Calculated properties

monoclinic N2S3O (space group Cc) was studied in r²SCAN+rVV10 shifted to the HSE06 gap, where its refractive index at long wavelengths equals 2.13, its electronic permittivity equals 4.52, its refractive index at 589 nm equals 2.28, its birefringence at long wavelengths equals 0.544, its birefringence at 589 nm equals 0.728 and its Abbe number equals 7.3.
Within r²SCAN+rVV10 shifted to the HSE06 gap, Ca3BiP (space group Pnma) is found to have a refractive index at long wavelengths of 3.00, an electronic permittivity of 8.97, a refractive index at 589 nm of 3.99, a birefringence at long wavelengths of 0.075, a birefringence at 589 nm of 0.158 and an onset of direct absorption at 1 per μm of 1.58 eV.
rhombohedral ordered Na0.5Li0.5HgCl3 (space group R-3) was studied in r²SCAN+rVV10 shifted to the HSE06 gap, where its refractive index at long wavelengths equals 1.87, its electronic permittivity equals 3.51, its refractive index at 589 nm equals 1.92, its birefringence at long wavelengths equals 0.215, its birefringence at 589 nm equals 0.247 and its Abbe number equals 23.
Within r²SCAN+rVV10 shifted to the HSE06 gap, orthorhombic Fr2CrS2 (space group Ibam) is found to have a refractive index at long wavelengths of 2.06, an electronic permittivity of 4.23, a refractive index at 589 nm of 2.19, a birefringence at long wavelengths of 0.112, a birefringence at 589 nm of 0.128 and an onset of direct absorption at 1 per μm of 2.36 eV.
monoclinic Ba2CeZrS6 (space group P21/c) was studied in r²SCAN+rVV10 shifted to the HSE06 gap, where its refractive index at long wavelengths equals 2.59, its electronic permittivity equals 6.72, its refractive index at 589 nm equals 2.97, its birefringence at long wavelengths equals 0.011, its birefringence at 589 nm equals 0.019 and its onset of direct absorption at 1 per μm equals 2.43 eV.
Within r²SCAN+rVV10 shifted to the HSE06 gap, tetragonal Li2SrGeTe4 (space group I-42m) is found to have a refractive index at long wavelengths of 2.66, an electronic permittivity of 7.07, a refractive index at 589 nm of 3.02, a birefringence at long wavelengths of 0.092, a birefringence at 589 nm of 0.132 and an onset of direct absorption at 1 per μm of 2.00 eV.
monoclinic FrTl5Cl6 (space group C2/m) was studied in r²SCAN+rVV10 shifted to the HSE06 gap, where its refractive index at long wavelengths equals 1.99, its electronic permittivity equals 3.97, its refractive index at 589 nm equals 2.07, its birefringence at long wavelengths equals 0.011, its birefringence at 589 nm equals 0.011 and its Abbe number equals 19.
Within r²SCAN+rVV10 shifted to the HSE06 gap, triclinic PdTeCl2 (space group P-1) is found to have a refractive index at long wavelengths of 3.00, an electronic permittivity of 8.99, a refractive index at 589 nm of 4.00, a birefringence at long wavelengths of 0.375, a birefringence at 589 nm of 0.703 and an onset of direct absorption at 1 per μm of 1.96 eV.
cubic RbBaCoH6 (space group F-43m) was studied in r²SCAN shifted to the HSE06 gap, where its refractive index at long wavelengths equals 1.78, its electronic permittivity equals 3.18, its refractive index at 589 nm equals 1.82, its Abbe number equals 34, its onset of direct absorption at 1 per μm equals 4.43 eV and its computed onset above band gap equals 0.19 eV.
Within r²SCAN shifted to the HSE06 gap, monoclinic HoP5O14 (space group C2/c) is found to have a refractive index at long wavelengths of 1.60, an electronic permittivity of 2.55, a refractive index at 589 nm of 1.61, a birefringence at long wavelengths of 0.028, a birefringence at 589 nm of 0.029 and a Abbe number of 82.
Within r²SCAN shifted to the HSE06 gap, orthorhombic Ag5BiSe4 (space group Immm) is found to have a refractive index at long wavelengths of 3.60, an electronic permittivity of 13.0, a refractive index at 589 nm of 4.26, a birefringence at long wavelengths of 0.539, a birefringence at 589 nm of 0.305 and an onset of direct absorption at 1 per μm of 0.83 eV.
Within r²SCAN+rVV10 shifted to the HSE06 gap, rhombohedral Ba2AuO2Br (space group R-3m) is found to have a refractive index at long wavelengths of 1.92, an electronic permittivity of 3.70, a refractive index at 589 nm of 1.98, a birefringence at long wavelengths of 0.013, a birefringence at 589 nm of 0.012 and a Abbe number of 23.
orthorhombic ordered Cs0.2K0.8Cl (space group Immm) was studied in r²SCAN+rVV10 shifted to the HSE06 gap, where its refractive index at long wavelengths equals 1.55, its electronic permittivity equals 2.41, its refractive index at 589 nm equals 1.57, its birefringence at long wavelengths equals 0.003, its birefringence at 589 nm equals 0.003 and its Abbe number equals 50.
trigonal ordered RbYSe0.5S1.5 (space group P3m1) was studied in r²SCAN+rVV10 shifted to the HSE06 gap, where its refractive index at long wavelengths equals 2.17, its electronic permittivity equals 4.70, its refractive index at 589 nm equals 2.27, its birefringence at long wavelengths equals 0.078, its birefringence at 589 nm equals 0.101 and its Abbe number equals 15.
orthorhombic Na3BaSr2Sb3 (space group Amm2) was studied in r²SCAN+rVV10 shifted to the HSE06 gap, where its refractive index at long wavelengths equals 2.86, its electronic permittivity equals 8.16, its refractive index at 589 nm equals 3.67, its birefringence at long wavelengths equals 0.003, its birefringence at 589 nm equals 0.204 and its onset of direct absorption at 1 per μm equals 1.68 eV.
Measurements on SnSe (Pnma) find a refractive index of 3.595 (long-wavelength limit, n infinity) and an electronic permittivity of 18 (single crystal, along b, 295 K, far-infrared reflectance). tetragonal tin selenide (space group I4mm) was studied in r²SCAN+rVV10 shifted to the HSE06 gap, where its refractive index at long wavelengths equals 6.94, its electronic permittivity equals 48.2, its refractive index at 589 nm equals 5.22, its birefringence at long wavelengths equals 0.379, its birefringence at 589 nm equals 0.050 and its onset of direct absorption at 1 per μm equals 0.29 eV.